LaScAl2O6 [R32] / PBEsol (remark: without LO-TO splitting) / highest zone-center phonon frequency: 760 cm⁻¹
Cu3AsSSe3 [Cm] / PET-OMat-S (machine-learned potential) (remark: without LO-TO splitting) / highest zone-center phonon frequency: 283 cm⁻¹
ScPt2Zn2 [P4/mmm] / MACE-MPA-0 (machine-learned potential) (remark: without LO-TO splitting) / highest zone-center phonon frequency: 217 cm⁻¹
Au2CdGeSe3Te [Cm] / MACE-MPA-0 (machine-learned potential) (remark: without LO-TO splitting) / highest zone-center phonon frequency: 216 cm⁻¹
In5AlP6 [C2/m] / PET-MAD-S 1.6 (machine-learned potential) (remark: without LO-TO splitting) / highest zone-center phonon frequency: 288 cm⁻¹
C17H10N5O8Se4 [P-1] / HSE06+D3(BJ) (remark: doubtful: the cell isn't fully relaxed; without LO-TO splitting) / highest zone-center phonon frequency: 3325 cm⁻¹
W2NbAl5 [I4/mmm] / PBEsol (remark: without LO-TO splitting) / highest zone-center phonon frequency: 356 cm⁻¹
Au2Ag6Bi [Immm] / PBEsol (remark: without LO-TO splitting) / highest zone-center phonon frequency: 166 cm⁻¹
Po2As2Se [R-3m] / PET-MAD-S 1.6+D3(BJ) (machine-learned potential) (remark: without LO-TO splitting) / highest zone-center phonon frequency: 181 cm⁻¹
Hg5CdS3Se3 [P3m1] / Stillinger-Weber (force field) (remark: without LO-TO splitting) / highest zone-center phonon frequency: 345 cm⁻¹
Sr2LaTaO6 [C2/m] / MACE-MPA-0 (machine-learned potential) (remark: without LO-TO splitting) / highest zone-center phonon frequency: 728 cm⁻¹
CO2 [R-3c], at 4 GPa / rVV10 (remark: without LO-TO splitting) / highest zone-center phonon frequency: 2335 cm⁻¹ [measured: CO2 (alpha-CO2 (cubic), Pa-3): highest zone-centre phonon = 2344 cm⁻¹ (film, 65 K, infrared transmission spectroscopy)]
W6Os7 [R-3m] / r²SCAN (remark: without LO-TO splitting) / highest zone-center phonon frequency: 266 cm⁻¹
ZnHg3S2Se2 [Fmm2] / PET-OMat-S (machine-learned potential) (remark: without LO-TO splitting) / highest zone-center phonon frequency: 264 cm⁻¹
Rb2BaZn2S4 [C2/m] / PBEsol (remark: without LO-TO splitting) / highest zone-center phonon frequency: 318 cm⁻¹
rock salt YN, -0.8% biaxial strain in the (110) plane / MACE-MPA-0+D3(BJ) (machine-learned potential) (remark: without LO-TO splitting) / highest zone-center phonon frequency: 245 cm⁻¹
TiMnAu6 [P4/mmm] / MACE-MPA-0 (machine-learned potential) (remark: without LO-TO splitting) / highest zone-center phonon frequency: 173 cm⁻¹
KrF3 [P21/c], at 1.5 GPa / rVV10 (remark: without LO-TO splitting) / highest zone-center phonon frequency: 553 cm⁻¹
La4AgAuGe4 [Cm] / PET-OMAD-S (machine-learned potential) (remark: without LO-TO splitting) / highest zone-center phonon frequency: 220 cm⁻¹
B5P3As2 [C2] / GFN1-xTB (tight binding) (remark: without LO-TO splitting) / highest zone-center phonon frequency: 755 cm⁻¹
CoPd7 [Fm-3m] / r²SCAN (remark: without LO-TO splitting) / highest zone-center phonon frequency: 239 cm⁻¹
Ca3CoC4 [C2/m] / SevenNet-0 (machine-learned potential) (remark: doubtful: it relaxed to a cell whose proportions differ from the given one's by over 8%; without LO-TO splitting) / highest zone-center phonon frequency: 1599 cm⁻¹
ZrSi3C4 [Amm2] / GFN1-xTB (tight binding) (remark: without LO-TO splitting) / highest zone-center phonon frequency: 745 cm⁻¹
Ga5NAs3Sb [R3m] / PET-OMat-S (machine-learned potential) (remark: without LO-TO splitting) / highest zone-center phonon frequency: 546 cm⁻¹
Hf3Pd2Sn3 [P-62m] / PET-MAD-S 1.6 (machine-learned potential) (remark: without LO-TO splitting) / highest zone-center phonon frequency: 190 cm⁻¹
NiFe [Pm-3m] / optB86b-vdW (remark: without LO-TO splitting) / highest zone-center phonon frequency: 207 cm⁻¹
BaMnWO6 [P312] / PBEsol (remark: without LO-TO splitting) / highest zone-center phonon frequency: 781 cm⁻¹
ZrRuCoIn [F-43m] / r²SCAN (remark: without LO-TO splitting) / highest zone-center phonon frequency: 210 cm⁻¹
WMoS3Se, free-standing 2D crystal, +1% uniaxial strain in its plane, at right angles to a shortest lattice vector / HSE06 (remark: without LO-TO splitting) / highest zone-center phonon frequency: 459 cm⁻¹
Ti3TaCu3 [R3m] / SevenNet-0 (machine-learned potential) (remark: without LO-TO splitting) / highest zone-center phonon frequency: 248 cm⁻¹
C4H3Cl2NS [P21/c], at 3 GPa / PET-OMAD-S+D3(BJ) (machine-learned potential) (remark: without LO-TO splitting) / highest zone-center phonon frequency: 3162 cm⁻¹
Co2Pt3Ni2 [Cm] / MACE-MPA-0 (machine-learned potential) (remark: without LO-TO splitting) / highest zone-center phonon frequency: 250 cm⁻¹